1. Ba5S4Se (C2/m): HSE06 theoretical minimum direct band gap 3.163 eV, reciprocal of the direction-averaged inverse hole effective mass 0.592 m_e
2. SnCdLi2S4 (I-42m): HSE06 theoretical minimum direct band gap 2.983 eV; vs experiment: SnCdLi2S4 (Pmn21): band gap = 3.26 eV (powder, diffuse reflectance)
3. K2GeF2Cl4 (I4/mmm): DD-RSH-CAM theoretical minimum direct band gap 7.155 eV
4. tin sesquioxide (Sn2O3) (C2/m), -1% biaxial strain in the (001) plane: GW (G0W0@PBEsol) theoretical minimum direct band gap 2.845 eV
5. Al2Sc2Y3N7 (R-3m): PBE0 theoretical minimum direct band gap 2.574 eV
6. wurtzite beryllium oxide (P63mc), +1% uniaxial strain along [11-20]: GGA-PBEsol theoretical minimum direct band gap 7.445 eV; vs experiment: unstrained BeO (wurtzite, P63mc): band gap = 10.6 eV
7. BiTlF6 (R-3m): GW (G0W0@PBEsol) theoretical minimum direct band gap 5.234 eV
8. double perovskite Cs2NaScBr6 (Fm-3m): GGA-PBEsol theoretical minimum direct band gap 3.174 eV